Simulation summary

MS2 run on Zn2SSe in P3m1 finished: theoretical direct band gap = 1.801 eV
DFT-r2SCAN run on AlB2N2P in P3m1 finished: theoretical direct band gap = 1.525 eV
MACE-MPA-0 (machine-learned potential) run on monoclinic PbMg₃Se₂Te₂ in Cm, No. 8 finished: volume per atom = 32.7 A^3/atom
MACE-MPA-0 (machine-learned potential) run on rhombohedral Mg₂TiSiO₆ in R3, No. 146 finished: VRH shear modulus G = 94.06 GPa, aggregate Young's modulus Y (VRH) = 237.7 GPa, elastic stiffness coefficient c11 = 348.4 GPa, elastic stiffness coefficient c12 = 134.3 GPa, elastic stiffness coefficient c13 = 72.86 GPa, elastic stiffness coefficient c33 = 275.9 GPa
DFT-r2SCAN run on Ni3AuO4 in P42mc finished: largest atomic spin magnetic moment = 1.070 μ_B
DFT-HSE06 run on chalcopyrite copper indium diselenide finished: theoretical direct band gap = 0.737 eV; vs measured: band gap 1.0 eV (chalcopyrite, direct)
DFT-PBEsol run on Mo3Ru3Al5 in Cm, +1.2% biaxial strain in the (001) plane finished: volume per atom = 14.7 A^3/atom
r2SCAN+rVV10 run on orthorhombic Ga₂B₂N₃As in Pmm2, No. 25 finished: average electron effective mass = 0.36 m0
DFT-PBE run on tetragonal Ge₃Si in P4̄m2, No. 115 finished: a-axis length = 4.021 Å, lattice constant c = 5.684 Å, ρ = 4.445 g/cm³, avg. NN distance r_NN = 2.452 Å
DFT-PBE run on AlNbAs2Br2, sheet (remark: doubtful) finished: electron affinity = 4.92 eV
PET-OMat-S (machine-learned potential) run on BaAl4 in I4/mmm, at 4 GPa finished: softest optical mode frequency at q = 0 (negative if unstable) = 86.84 cm⁻¹
DFT-r2SCAN run on Au3CuSn4 in P2/m, -2% uniaxial strain along [001] finished: longest Sn bond length in the first coordination shell = 2.965 Å, mean lateral strain ε_lat = 0.725 %
DFT-r2SCAN run on tetragonal potassium tetrachloropalladate(II) (K₂PdCl₄) in P4/mmm, No. 123, under biaxial strain of +3.6% in the (100) plane, other dimensions fixed (remark: doubtful) finished: hole conductivity effective mass (directional harmonic mean) = 3.102 m0
vdW-DF-cx run on rhombohedral yttrium orthoaluminate (YAlO₃) in R3̄c, No. 167 finished: theoretical energy gap = 5.04 eV
PET-OMat-S (machine-learned potential) run on fcc copper finished: volume per atom = 11.8 A^3/atom; vs measured: volume 11.81 Å³/atom (diffraction)
PET-OMat-S (machine-learned potential) run on monoclinic ZrSnSe₄ in P2/m, No. 10 (remark: doubtful: it includes the strain energy of another functional's geometry) finished: heat of formation = -0.78 eV atom⁻¹